bcc wolfram; SevenNet-0 (machine-learned potential); compression modulus 300 GPa [expt.: bulk modulus 300 GPa (single crystal, from single-crystal elastic constants)]
cubic Sr$_{2}$TiSnO$_{6}$ [Fm$\bar{3}$m]; PBE0; calculated band gap E$_{g}$ 5.58 eV
monoclinic CuGaSSe [Cc], +0.75% biaxial strain in the (001) plane; DFT (PBE); calculated band gap E$_{g}$ 0.31 eV [expt.: unstrained CuGaSSe (I-42d): optical gap 1.92 eV (temperature not clearly stated, probably 77 K, absorption)]
rhombohedral BaB$_{2}$ZrO$_{6}$ [R$\bar{3}$], +1% biaxial strain in the (0001) plane; HSEsol; calculated band gap E$_{g}$ 5.90 eV
cubic titanium(IV) oxide [Fm$\bar{3}$m]; GFN1-xTB (tight binding); E − E(P3121) 248.8 meV atom⁻¹
B2 iron rhodium, -3% biaxial strain in the (001) plane; PET-OMat-S (machine-learned potential) (remark: without LO-TO splitting); maximum zone-center phonon frequency (no LO-TO splitting) 213 cm⁻¹
CuPt-ordered In$_{2}$PAs, +1% biaxial strain in the (0001) plane; DFT (PBE); lowest optical phonon frequency at Γ (imaginary shown as negative) 46.23 cm⁻¹
orthorhombic ZrW$_{2}$TiSi$_{4}$ [Pmm2]; r2SCAN meta-GGA (remark: doubtful: it includes the strain energy of another functional's geometry); formation energy from the elements -0.19 eV per atom
trigonal ZrSnS$_{3}$Se [P3m1], +1.5% uniaxial strain along [1-100]; HSE06@PBE; calculated lowest direct bandgap 2.123 eV
orthorhombic Ti$_{3}$MoN$_{2}$ [Imm2]; DFT (PBE); formation energy from the elements -1.06 eV per atom
beta-indium(II) selenide, -1.5% biaxial strain in the (0001) plane; DFT-LDA; harmonic average of the effective mass of holes over crystal directions 0.152 m_0; energy relative to the unstrained structure 3.449 meV atom⁻¹; mean biaxial stress (tension positive) -1.343 GPa [expt.: unstrained InSe (hexagonal): hole mass 0.5 m_e (in the basal plane)]
HgZnS2 [P63mc]; DFT (PBEsol); V/N 22.1 A^3/atom
KScTi2O6 [Amm2], at 10 GPa; r2SCAN meta-GGA; harmonic average of the effective mass of holes over crystal directions 1.478 m_0
Mn2Ni4InSb [R-3m], +0.5% biaxial strain in the (0001) plane; DFT (PBE); average DOS within approximately ±0.2 eV of the Fermi level 0.643 states/eV per atom; spin polarisation near the Fermi level -27.70 %; largest local magnetic moment (spin contribution) 3.617 Bohr magnetons; energy relative to the unstrained structure 0.537 meV atom⁻¹; mean biaxial stress (tension positive) 1.305 GPa
orthorhombic palladium disulfide (PdS$_{2}$) [Pbca], -2.4% biaxial strain in the (001) plane; vdW-DF-C09; average DOS within approximately ±0.4 eV of the Fermi level 0.207 states/eV per atom; energy relative to the unstrained structure 4.968 meV atom⁻¹; mean biaxial stress (tension positive) -2.419 GPa
rhombohedral Ga$_{2}$TeSe [R3m]; DFT-LDA (remark: without LO-TO splitting); maximum zone-center phonon frequency (no LO-TO splitting) 301 cm⁻¹
monoclinic TaVO$_{5}$ [P2$_{1}$/m], -2% uniaxial strain along [100]; r2SCAN meta-GGA; V/N 12.7 A^3/atom [expt.: unstrained TaVO5 (Pnma): volume 16.19 Å³/atom (diffraction)]
Al2PAs [Cm], on the lattice of Ga2PAs; PBE+D3(BJ) (remark: doubtful); electron band mass 0.31 m_0
GaTiO3 [R-3]; DFT (PBEsol); density 5.435 g/cm3; average nearest-neighbor distance 1.942 angstrom; unit-cell edge length a 5.000 angstrom; cell parameter along the c axis 14.02 angstrom; mean bond length between the Ti site and its 6 nearest neighbours 2.038 angstrom
cubic AgSn$_{2}$ [Fm$\bar{3}$m]; r2SCAN meta-GGA (remark: doubtful); mean Fermi velocity ⟨v$_{F}$⟩ 11.04 10⁵ m/s
zinc-blende cadmium monosulfide [F$\bar{4}$3m]; r2SCAN meta-GGA; G$_{Hill}$ 17.02 GPa; Hill-averaged Young's modulus 46.73 GPa; elastic stiffness coefficient c$_{11}$ 73.39 GPa; elastic stiffness coefficient c$_{12}$ 55.16 GPa; elastic stiffness coefficient c$_{44}$ 25.82 GPa [expt.: CdS (P63mc): Young's modulus 41 GPa (polycrystal, 298 K); CdS (hexagonal, P63mc): shear modulus 15 GPa (polycrystal, 293 K)]
rhombohedral GeSi$_{11}$ [R3]; GFN1-xTB (tight binding); elastic stiffness coefficient c$_{13}$ 41.62 GPa; elastic stiffness coefficient c$_{33}$ 167.9 GPa; elastic stiffness coefficient c$_{44}$ 33.91 GPa
half-Heusler MnPdSb [F$\bar{4}$3m], spins ferromagnetic; SCAN; calculated band gap E$_{g}$ 0.00 eV
monoclinic Mn$_{2}$SO$_{4}$ [P2/c], on the lattice of Zn2SO4; DFT (PBE); net magnetic moment μ 1.43 μB/atom
trigonal CdZn$_{3}$S$_{2}$Se$_{2}$ [P3m1], at 6 GPa; DFT (PBE); calculated band gap E$_{g}$ 0.90 eV
La2NiZnSb4 [P-4m2], at 4 GPa; DFT (PBEsol); V/N 22.9 A^3/atom
tetragonal Na$_{5}$Cd$_{2}$As$_{3}$ [I4/mmm]; PET-OMat-S (machine-learned potential); G$_{Hill}$ 18.33 GPa; Hill-averaged Young's modulus 45.67 GPa; elastic stiffness coefficient c$_{11}$ 61.21 GPa; elastic stiffness coefficient c$_{12}$ 13.58 GPa; elastic stiffness coefficient c$_{13}$ 18.89 GPa; elastic stiffness coefficient c$_{33}$ 45.48 GPa
monoclinic Pb$_{2}$SiC [Cm]; DFT-LDA (remark: without LO-TO splitting); maximum zone-center phonon frequency (no LO-TO splitting) 772 cm⁻¹
rhombohedral YLuO$_{3}$ [R32], +2% biaxial strain in the (11-20) plane; DFT (PBE); V/N 14.7 A^3/atom
zinc-blende ZnS, +1.5% shear strain between [110] and [001]; DFT (PBEsol); lowest optical phonon frequency at Γ (imaginary shown as negative) 278.8 cm⁻¹
trigonal InGaAlP$_{3}$ [P3m1], on the lattice of InGaAlAs3; DFT (PBEsol); G$_{Hill}$ 38.44 GPa; Hill-averaged Young's modulus 89.82 GPa; elastic stiffness coefficient c$_{11}$ 99.81 GPa; elastic stiffness coefficient c$_{12}$ 19.71 GPa; elastic stiffness coefficient c$_{13}$ 13.85 GPa
pyrochlore yttrium digermanate [Fd$\bar{3}$m]; r2SCAN meta-GGA; unit-cell edge length a 9.925 angstrom; density 5.911 g/cm3; average nearest-neighbor distance 1.977 angstrom; shortest Ge–X distance (X in the first shell) 1.912 angstrom; maximum distance from Ge to its first-shell neighbors 1.912 angstrom